DFT results

Task: estimate the WC result for ferroelectric LiNbO3 (space group R3c) (+2.4% uniaxial strain along [0001]) (remark: doubtful).
Answer: electron effective mass 1.22 m₀

Task: estimate the DFT (PBEsol) result for dolomite-type CaB2SnO6 (under 12 GPa).
Answer: electron effective mass 0.74 m₀

Task: estimate the r2SCAN meta-GGA result for Ga6P3As2Sb (space group Cm).
Answer: electron effective mass 0.12 m₀

Q: What does TPSS give for AlPS4 (aluminum thiophosphate) (space group I-4)?
A: The electron effective mass is 0.89 m₀.

Q: What does TPSS give for TiSnS4 (space group P-3m1) (+2.4% isotropic strain within the (0001) plane) (remark: doubtful: the gap is so narrow that the bands may be inverted)?
A: The electron effective mass is 0.77 m₀.

Task: estimate the DFT (PBE) result for ScN (scandium nitride) (space group P63/mmc).
Answer: electron effective mass 0.37 m₀

Task: estimate the PBE+D3 result for Sn2SSe3 (space group P-3m1) (at 0.5 GPa).
Answer: electron effective mass 0.31 m₀

Task: estimate the DFT (PBEsol) result for Y3Sc2InN6 (space group Pm).
Answer: electron effective mass 0.24 m₀

Q: What does r2SCAN meta-GGA give for Y3Au3Sb4 (space group I-43d) (-1.2% isotropic strain within the (001) plane)?
A: The electron effective mass is 0.26 m₀.

Task: estimate the r2SCAN meta-GGA result for rutile ZnF2 (space group P42/mnm) (+1.5% uniaxial strain along [001]).
Answer: electron effective mass 0.45 m₀

Q: What does DFT (PBE) give for ordered CdS0.5Se0.5 (space group P3m1) (+2.4% isotropic strain within the (10-10) plane)?
A: The electron effective mass is 0.08 m₀.

Q: What does vdW-DF-cx give for ordered Ga0.5Al0.5Sb (space group Cm)?
A: The electron effective mass is 0.05 m₀.

Q: What does PBE+D3(BJ) give for GaS (gallium(II) sulfide) (space group R3m)?
A: The electron effective mass is 0.43 m₀.

Q: What does DFT (PBE) give for TaNbO5 (space group Cm)?
A: The electron effective mass is 0.61 m₀.

Q: What does r2SCAN+rVV10 give for ordered Mg0.5Zn0.5SiN2 (space group Pc) (under 5 GPa)?
A: The electron effective mass is 0.36 m₀.

Q: What does DFT (PBE) give for In2Ga5P7 (space group R3m) (-0.75% biaxial strain in the (0001) plane)?
A: The electron effective mass is 0.09 m₀.

Task: estimate the DFT-LDA result for Pb2GaSbO6 (space group P4/mmm).
Answer: electron effective mass 0.20 m₀

Task: estimate the LAK result for Ca3AsSb (space group Pmm2) (-1% isotropic strain within the (001) plane).
Answer: electron effective mass 0.80 m₀

Q: What does LAK give for HfSiC2 (space group P3m1)?
A: The electron effective mass is 0.69 m₀.

Task: estimate the mBJ result for Cs2LiIrC6N6 (space group Fm-3m) (remark: doubtful).
Answer: electron effective mass 1.83 m₀

Task: estimate the DFT (PBEsol) result for eskolaite (chromia) (+2% biaxial strain parallel to (10-10), zero out-of-plane strain) (remark: doubtful).
Answer: electron effective mass 1.88 m₀

Experimentally, unstrained ZnS (F-43m) has an electron mass of 0.2 m_e (infrared cyclotron resonance in pulsed fields).
Q: What does PBE+D4 give for 4H-ZnS (space group P63mc) (+1.6% biaxial strain in the (10-10) plane, other dimensions held)?
A: The electron effective mass is 0.17 m₀.

Task: estimate the RPBE result for Li7SbO6 (space group R3) (under +2.4% shear between [1-100] and [11-20]).
Answer: electron effective mass 0.67 m₀

Task: estimate the PBE+D3 result for ordered In0.2Al0.8P0.5Sb0.5 (space group Cm) (uniaxial strain ∥ [010]: +3%).
Answer: electron effective mass 0.43 m₀